First-principles data

DFT-LDA predicts that Zr₃CN₂ (space group No. 71) (+2% uniaxial strain along [001]) has a mean density of states in a window of roughly ±0.2 eV centred on EF of 0.286 states/eV per atom.
HSE06 hybrid DFT gives Mg2LaTaO6 (space group C2/m) a computed minimum direct energy gap of 4.633 eV.
WC predicts that body-centered cubic Au (remark: doubtful) has a mean density of states in a window of roughly ±0.2 eV centred on EF of 0.282 states/eV per atom.
PBE+D3 gives ordered In₀.₅Al₀.₅Se (space group No. 8) (+2% uniaxial strain along [100]) a computed E_gap of 0.85 eV.
DFT (PBEsol) gives BiCsF₄ (space group No. 166) (at 6 GPa) a cell volume per atom of 17.7 Å3/atom.
rev-vdW-DF2 gives SbBN₂ (space group No. 187) a cell volume per atom of 12.3 Å3/atom.
DFT-LDA predicts that Pb₃Sn₃C₄Ge₂ (space group No. 156) (at 3 GPa) has a mean density of states in a window of roughly ±0.4 eV centred on EF of 0.197 states/eV per atom.
r2SCAN meta-GGA predicts that Sn₃ZrS₈ (space group No. 166) has a cell volume per atom of 23.8 Å3/atom.
r2SCAN meta-GGA gives IrRuO₄ (space group No. 65) (-2.4% biaxial strain in the (010) plane, other dimensions held) an avg. NN distance rNN of 1.920 angstrom and a d_max from Ir to its first coordination shell of 1.957 angstrom.
rSCAN gives AlHf₃C₂ MAX phase (remark: doubtful: it includes the strain energy of another functional's geometry) a formation enthalpy of -0.98 eV per atom.
DFT (PBE) predicts that ordered Hf₀.₂₅Zr₀.₇₅N (space group No. 164) (P-3m1 order with 12% unlike pairs) has a density ρ of 8.774 g/cm3, an avg. NN distance rNN of 2.286 angstrom, an a-axis lattice constant of 3.182 angstrom and a lattice parameter c of 21.94 angstrom.
DFT (PBEsol) gives In₂CuAuO₄ (space group No. 12) (-2.4% uniaxial strain along [100]) an E(ε) − E(0) of 4.762 meV/atom and a stress along the uniaxial loading direction (positive for tension) of -4.100 GPa.
PBE+D3(BJ) predicts that Pt₃TiS₆Se₂ (space group No. 156) (-1.2% biaxial strain in the (0001) plane) has a cell volume per atom of 18.4 Å3/atom.
DFT (PBE) gives PtCoSi (space group P3m1) a formation enthalpy of -0.44 eV per atom.
DFT (PBEsol) predicts that a freestanding sheet of VHfSe₂Te₂ (-2% uniaxial strain along a shortest lattice vector) has a net spin moment of 0.23 Bohr magnetons per atom.
DFT (PBEsol) predicts that Sc₄YN₅ (space group No. 87) (+1% biaxial strain in the (110) plane) (remark: without LO-TO splitting) has a maximum zone-center phonon frequency (no LO-TO splitting) of 564 cm-1.
DFT (PBE) predicts that HfZrPb₂O₆ (space group No. 123) has a formation enthalpy of -2.51 eV per atom.
MACE-MPA-0 (machine-learned potential) predicts that LiO (space group No. 131) (on the lattice of AgO) has a lowest optical-branch frequency at the BZ center (negative for an imaginary mode) of 128.4 cm-1.
r2SCAN+D3(BJ) predicts that beta-Sn₃N₄ has a lowest optical-branch frequency at the BZ center (negative for an imaginary mode) of 62.62 cm-1.
DFT (PBEsol) predicts that Ba (space group Im-3m) has a mean density of states in a window of roughly ±0.2 eV centred on EF of 1.219 states/eV per atom, a G_VRH of 6.43 GPa, a Hill-averaged Young's modulus of 15.70 GPa, a second-order elastic constant C11 of 12.99 GPa, a second-order elastic constant C12 of 7.57 GPa and a second-order elastic constant C44 of 11.32 GPa. As measured, it has a shear modulus of 4.8 GPa (bcc (A2), 298 K), a Young's modulus of 12.7 GPa (bcc), a C11 of 12.6 GPa (single crystal), a C12 of 8 GPa (single crystal) and a C44 of 9.5 GPa (single crystal).
AM05 gives W2GeSi3 (space group Cm) (remark: doubtful: it includes the strain energy of another functional's geometry) a formation enthalpy of -0.36 eV per atom.
DFT (PBE) predicts that cubic SrVO3 (space group Pm-3m) (no spin) has an a-axis lattice constant of 3.864 angstrom, a density ρ of 5.369 g/cm3 and an avg. NN distance rNN of 2.092 angstrom. Experiment gives SrVO3 (Pm-3m) a = 3.84 Å (diffraction).
DFT (PBEsol) gives Sc2GeSiO7 (space group Cm) (-3% biaxial strain in the (001) plane) a computed minimum direct energy gap of 4.759 eV.
DFT (PBE) predicts that In₃Au (space group No. 194) (on the lattice of NiIn3) (remark: doubtful) has a mean density of states in a window of roughly ±0.2 eV centred on EF of 0.405 states/eV per atom.